First-principles data

With HSE06@PBE, we obtain for a two-dimensional crystal of SnSe2 (ε_biax = +2.4% in plane) a theoretical band-gap energy of 1.5 eV. Calculations on Nb3V3C4 [P4mm] (at 2.5 GPa) with AM05 yield a total magnetic moment per atom of 0.1 μB per atom. With EAM (force field), we obtain for Ni3Pt3Fe2 [Cmmm, #65] (under 20 GPa) a cell volume per atom of 11 A^3/atom. Calculations on WSnS4 [Imma, #74] (biaxially strained by +1.5% in the (001) plane) with PBE yield a maximum first-shell bond length around sulfur of 2.701 Å and an out-of-plane strain normal to (001) of -0.968 %. With LDA, we obtain for GeBiSbS4 [R3m, #160] a cell volume per atom of 22 A^3/atom. Calculations on ZnGaInO4 [R3m, #160] with r²SCAN yield a me* of 0.22 mₑ. In the lab, ZnGaInO4 (amorphous) shows an electron mass of 0.34 m_e. With LAK, we obtain for NiV2 [Fm-3m] a D(E) averaged from about 0.2 eV below to about 0.2 eV above EF of 1.825 states/eV per atom. With MACE-MPA-0 (machine-learned potential), we obtain for NbSi2 [P6_222, #180] (cell parameters taken from MoSi2) a Voigt–Reuss–Hill shear modulus of 170.8 GPa, a Hill Young's modulus EH of 435.4 GPa, an elastic stiffness constant C11 of 525.6 GPa, an elastic stiffness constant C12 of 168.5 GPa, an elastic stiffness constant C13 of 219.9 GPa and an elastic stiffness constant C33 of 663.4 GPa. Experiment gives unstrained NbSi2 (P6222) a shear modulus of 153.2 GPa (single crystal, resonant ultrasound spectroscopy) and a Young's modulus of 362.8 GPa (single crystal, resonant ultrasound spectroscopy). Experiment gives unstrained NbSi2 (P6422) a C11 of 380.2 GPa (single crystal, resonant ultrasound spectroscopy), a C12 of 75.9 GPa (single crystal, resonant ultrasound spectroscopy), a C13 of 88.3 GPa (single crystal, resonant ultrasound spectroscopy) and a C33 of 468 GPa (single crystal, resonant ultrasound spectroscopy). Calculations on Hf3GeO8 [P-43m, #215] (biaxially strained by +2% in the (111) plane) with SevenNet-l3i5 (machine-learned potential) yield a cell volume per atom of 11 A^3/atom. Calculations on AlScCO [R3m, #160] (under 20 GPa) with rev-vdW-DF2 yield a cell volume per atom of 12 A^3/atom. As measured, AlScCO (R-3m) at ambient pressure has a volume of 11.55 Å³/atom (293 K, diffraction). With PBE, we obtain for Zr2Al [I4/mcm] a D(E) averaged from about 0.2 eV below to about 0.2 eV above EF of 1.125 states/eV per atom. Calculations on AlKTe2 [Amm2, #38] with r2SCAN+rVV10 yield a D(E) averaged from about 0.2 eV below to about 0.2 eV above EF of 0.413 states/eV per atom and an average Fermi velocity of 6.031 10⁵ m/s. With PET-OMAD-S (machine-learned potential), we obtain for cubic V3Si a min. optical phonon freq. at Γ (imag. as negative) of 187.4 1/cm. Calculations on willemite-II Si3N4 [I-43d] (+3% biaxial strain in the (001) plane, other dimensions held) with HSE06@PBE yield a theoretical Eg^dir of 5.459 eV. Experimentally, unstrained Si3N4 (cubic spinel, Fd-3m) has a band gap of 4.8 eV (powder, soft X-ray absorption and emission spectroscopy). Calculations on ordered CsTlBr0.5Cl2.5 [I4mm, #107] (-3.6% strain applied along the [100] axis) with PBEsol (remark: doubtful) yield a hole effective mass (harmonic mean over directions) of 0.551 mₑ. With MACE-MPA-0 (machine-learned potential), we obtain for ZnCdSn2O6 [R3] a cell volume per atom of 13 A^3/atom.